Calculated properties

Crystal, Symmetry, System, Method, Remark, Result, observed
ReIr₅, Cmmm, +3% biaxial strain in the (001) plane, WC, -, density of states within about 0.2 eV of the Fermi energy 0.817 states/eV per atom, -
MgCdAl₄O₈, F4̄3m, -, vdW-DF2, -, electron band mass 0.33 m0, -
TaNiGa, F4̄3m, -, PBEsol+DMFT, -, max. long-lived d moment (PM state) 0.000 μ_B; largest equal-time local magnetic moment of any d shell 1.052 μ_B, -
LiZrNO, P6̄m2, -, WC, -, calculated E_gap 1.50 eV, -
Zr₈Co₂NiPt, P422, -, r²SCAN, -, density of states within about 0.4 eV of the Fermi energy 1.157 states/eV per atom, -
VSe₂, R3̄m, on the lattice of TaSe2, PBEsol+DMFT, -, max. long-lived d moment (PM state) 0.801 μ_B; largest equal-time local magnetic moment of any d shell 1.970 μ_B; ratio of the quasiparticle effective mass to the band mass 1.800, -
Ba₂LaTaO₆, C2/m, at 10 GPa, PET-MAD-S 1.6 (machine-learned potential), -, volume per atom 15.1 Å³/atom, -
ZrTa5, P2/m, -, HSE12+SOC, -, calculated E_gap 0.00 eV, -
HfNbO₄, I4̄m2, at 12 GPa, SCAN, -, density of states within about 0.2 eV of the Fermi energy 0.704 states/eV per atom, -
TiWSi₂C₄, P3m1, -, GGA-PBEsol, -, formation energy from the elements 0.05 eV/atom, -
Mg₂Cd₂Hg₂TeS₅, C2, -, HISS, -, calculated E_gap 2.03 eV, -
BaY₂Si₆, R3̄m, -, HSE, doubtful: it includes the strain energy of another functional's geometry, formation energy from the elements -0.39 eV/atom, -
Mg₂Al₃InO₈, Cm, -, optPBE-vdW, -, calculated minimum direct band gap 3.210 eV, -
alpha-cristobalite GeO₂, -, +2% biaxial strain in the (110) plane, r2SCAN+D3(BJ)-ATM, -, lowest zone-center optical phonon frequency (negative if imaginary) 72.78 cm⁻¹; mean electronic dielectric constant ε∞ 2.783; directionally averaged long-wavelength refractive index 1.668, unstrained GeO2 (P42/mnm): electronic permittivity = 4.4 (along c); unstrained GeO2 (amorphous): refractive index = 1.607 (at 589 nm)
MgPb₂HgTe₄, Pm, -, PET-OMat-S (machine-learned potential), -, compression modulus 24 GPa, -
LiHgI₃, C2/m, -, DD-r2SCANH, -, calculated E_gap 3.32 eV, -
HfW₂C₂, R3̄m, -, GGA-PBEsol, -, formation energy from the elements -0.44 eV/atom, -
AuAg, Pmmn, -, r2SCAN+SOC, -, formation energy from the elements -0.06 eV/atom, "Ag0.5Au0.5 (alloy, Fm-3m): formation enthalpy = -0.95 kcal/mol (solid solution)"
Pd₂CuSn₄, R3̄m, at 1 GPa, r²SCAN, -, volume strain εV -1.054 %, -
YCu₄Zn₂, I4/mmm, -, LDA, -, lowest zone-center optical phonon frequency (negative if imaginary) 118.9 cm⁻¹, -
CsAgH₂I₄, I422, -, r²SCAN, -, calculated E_gap 1.44 eV, -
CaMnF6, R-3m, -, PET-OMat-S (machine-learned potential), -, volume per atom 12.2 Å³/atom, -
AlGaSnI₆, R3, +0.5% uniaxial strain along [1-100], r2SCAN+D3(BJ), -, volume per atom 41.1 Å³/atom, -
CsLiSe, P6̄m2, -, PBEsol+D3, doubtful, direction-averaged hole mass mh (harmonic mean) 1.103 m0, -
BaCaAg₂P₂, P3̄m1, -, GGA-PBEsol, -, elastic stiffness c44 35.69 GPa; Poisson's ratio (Hill) 0.257; longitudinal wave velocity of the polycrystalline aggregate 4.511 km/s; aggregate shear-wave velocity VS 2.581 km/s; Debye temperature ΘD from the average sound velocity 302.8 K, -
GaInS₃, Cmc2₁, -, HISS+SOC, -, calculated E_gap 3.29 eV, GaInS3 (P61): band gap = 2.73 eV (imaging spectroscopic ellipsometry)
Pt₃AuZn₄, P4/mmm, -, PET-MAD-S 1.6 (machine-learned potential), -, formation energy from the elements -0.55 eV/atom, -
LaAu3Ge, Cm, -, LDA, -, calculated E_gap 0.00 eV, -
LaLuAg₂Cu₂Zn₆, Imm2, -0.8% biaxial strain in the (010) plane, r²SCAN, -, cell parameter a 5.183 Å; b-axis length 8.661 Å; c-axis length 9.114 Å; mass per unit volume 8.515 g/cc; average nearest-neighbor distance ⟨dNN⟩ 2.633 Å; min. Lu–1NN distance 2.921 Å, -
ZrW₂O₈, P3̄m1, -, LDA, -, direction-averaged hole mass mh (harmonic mean) 4.594 m0, -
SnSiO₄, Pnc2, -, r²SCAN, -, mass per unit volume 5.952 g/cc; average nearest-neighbor distance ⟨dNN⟩ 1.773 Å; cell parameter a 4.810 Å; b-axis length 4.479 Å; c-axis length 5.459 Å; mean distance d_avg of the 6 nearest atoms from the Sn site 2.043 Å, -
Cd₂MnI₂Cl₄, C2/m, -, r2SCAN+rVV10, -, total magnetic moment per atom 0.56 μB/atom, -